r2SCAN meta-GGA predicts that CaIrLa (I4mm) has a room-temperature resistivity of 34 μΩ cm.
HSE06 hybrid DFT gives HfMoS₃Te (P3m1) a near-Fermi-level density of states (DOS, window half-width ≈ 0.2 eV) of 0.123 states/eV per atom.
Measurements on AlB4Mg (phase not stated) find a band gap of 0 eV (a metal, no gap). r²SCAN-L predicts that AlB₄Mg (P6/mmm) (periodic 1/1 multilayer) has a calculated VBM–CBM gap of 0.0 eV.
r2SCAN meta-GGA gives AgPdSn (R-3m) a volume of 20 A^3/atom.
Measurements on unstrained Mg2PN3 (Cmc21) find a band gap of 5.0 eV (powder, diffuse reflectance). DD-r²SCANH predicts that Mg2PN3 (Cmc21) (-2% biaxial strain in the (100) plane) has a calculated VBM–CBM gap of 6.3 eV.
r2SCAN meta-GGA predicts that Au₆Nb₂Pb₃Ta (Cmmm) has a near-Fermi-level density of states (DOS, window half-width ≈ 0.4 eV) of 0.572 states/eV per atom.
PBE0 gives S₂SnZn (P6₃mc) a calculated VBM–CBM gap of 1.6 eV.
PET-OMAD-S (machine-learned potential) gives AgAl₆Cu (Cmmm) a volume of 15 A^3/atom.
r2SCAN meta-GGA predicts that ordered ZnS₀.₅Se₀.₅ (P6₃mc) (remark: without LO-TO splitting) has a highest phonon wavenumber at q = 0 (without LO–TO splitting) of 334 1/cm.
AM05 predicts that CuFeHf₂ (Fm3̄m) has a minimum optical phonon frequency ω_min at the Γ point (imaginary modes negative) of 131.1 1/cm.
DFT (PBEsol) predicts that AlPdRhZn (P4mm) (external pressure of 12 GPa) has a near-Fermi-level density of states (DOS, window half-width ≈ 0.2 eV) of 0.277 states/eV per atom and an average vF of 6.305 10⁵ m/s.
DFT-LDA gives Be₂Mg₂Se₃Te (R3m) (uniaxial strain ε = +2% along [11̄00]) a volume of 22 A^3/atom.